Computed values

Within r2SCAN meta-GGA, a (111) film of Ga₂Au (about 7 Å thick, with In for the outermost Ga) is found to have an average DOS within approximately ±0.2 eV of the Fermi level of 0.399 states/eV per atom. the zinc-blende AlP(110) surface (5.8 Å film) was studied in DFT-LDA (remark: doubtful: it includes the strain energy of another functional's geometry), where its surface energy per unit area equals 1.18 J/m^2. Within optB88-vdW, the (110) surface of InN (F-43m) (3.5 Å film) is found to have an E_vac − E_VBM of 5.57 eV. Within PBEsol+D3, Bi₂O₂Se (I4/mmm, no. 139) is found to have a calculated largest gap near E_F of 0.446 eV and a calculated gap between the highest occupied and lowest unoccupied levels of 0.446 eV. Within revTPSS, a N dopant on an O site (N_O) (site 4 of 4) in Ti₂PbBaO₆ (Pmm2, no. 25) (16.7% N) is found to have a total magnetic moment per cell of 1 Bohr magnetons and a maximum local spin moment of 0.552 Bohr magnetons. Within DFT (PBEsol), the SnGeSiN₄(010) surface (P2₁/m, no. 11) (7.8 Å film) is found to have a surface energy per unit area of 1.91 J/m^2. stishovite (SiO₂) was studied in MACE-MPA-0 (machine-learned potential), where its volume equals 8.1 Å³ per atom. In the lab, it shows a volume of 7.75 Å³/atom (diffraction). Within r2SCAN+rVV10, neutral S on the vanadium site (S_V) in VWS₂Se₂ (P3m1, no. 156) (24-atom cell, from the pure elements) (remark: doubtful: it includes the strain energy of another functional's geometry) is found to have an energy of formation of 5.27 eV. Within r2SCAN meta-GGA, the wurtzite MgO(112̄0) surface (5.0 Å film) is found to have an E_vac − E_VBM of 5.58 eV. In the lab, MgO (Fm-3m) shows an ionisation energy of 6.7 eV (MIES). A Bi dopant on a Te site (Bi_Te) in a sheet of MoTe₂ (1 in 24) was studied in DFT (PBE), where its electron work function equals 4.71 eV. Within SCAN, a sheet of ordered PbSnSe₀.₅S₂.₅ (remark: doubtful: it includes the strain energy of another functional's geometry) is found to have a mixing energy relative to isostructural PbSnSe₃ and PbSnS₃ sheets of 5.453 meV per atom. Mg3As2P4 (P-43m) was studied in DFT-LDA, where its volume equals 21.8 Å³ per atom.